Computed values

Within optPBE-vdW, Cu2MgGeTe4 (space group I-42m) (remark: without LO-TO splitting) is found to have a highest-frequency Γ mode without LO–TO splitting of 253 cm-1.
Within PET-OMat-S (machine-learned potential), LaBa3 (space group Cmmm) (fixed Ba3Sr cell) (remark: without LO-TO splitting) is found to have a highest-frequency Γ mode without LO–TO splitting of 70 cm-1.
Within DFT (PBEsol), PbAl4Sb4S (space group R3m) (remark: without LO-TO splitting) is found to have a highest-frequency Γ mode without LO–TO splitting of 418 cm-1.
Within DFT (PBEsol), Ca4P2ClBr (space group P2/m) (fixed Sr4P2ClBr cell) (remark: without LO-TO splitting) is found to have a highest-frequency Γ mode without LO–TO splitting of 256 cm-1.
Ga4InP2As3 (space group R3m) (at 1 GPa) was studied in r2SCAN meta-GGA (remark: without LO-TO splitting), where its highest-frequency Γ mode without LO–TO splitting equals 380 cm-1.
Within r2SCAN meta-GGA, SnFeMnTa (space group F-43m) (remark: without LO-TO splitting) is found to have a highest-frequency Γ mode without LO–TO splitting of 292 cm-1.
Within MACE-MPA-0 (machine-learned potential), BaIn2O4 (space group Fd-3m) (remark: without LO-TO splitting) is found to have a highest-frequency Γ mode without LO–TO splitting of 538 cm-1.
MoBaPO6 (space group P312) was studied in r2SCAN meta-GGA (remark: not the ground state; without LO-TO splitting), where its highest-frequency Γ mode without LO–TO splitting equals 790 cm-1.
Within r2SCAN meta-GGA, Co2Al2Si (space group P-3m1) (+1% uniaxial strain along [0001]) (remark: without LO-TO splitting) is found to have a highest-frequency Γ mode without LO–TO splitting of 389 cm-1.
Within Hartree-Fock, gamma-Ge3N4 (space group Fd-3m) (-2% uniaxial strain along [001]) (remark: without LO-TO splitting) is found to have a highest-frequency Γ mode without LO–TO splitting of 991 cm-1. Measurements on unstrained Ge3N4 (Fd-3m) find a highest zone-centre phonon of 856 cm⁻¹ (powder, Raman spectroscopy).
Within HSE06 hybrid DFT, In2C3N6 (space group C2/m) (-1.5% [100] uniaxial strain) (remark: without LO-TO splitting) is found to have a highest-frequency Γ mode without LO–TO splitting of 2178 cm-1.
Mg4RhAg (space group P4/mmm) (at 1.5 GPa) was studied in DFT (PBEsol) (remark: without LO-TO splitting), where its highest-frequency Γ mode without LO–TO splitting equals 346 cm-1.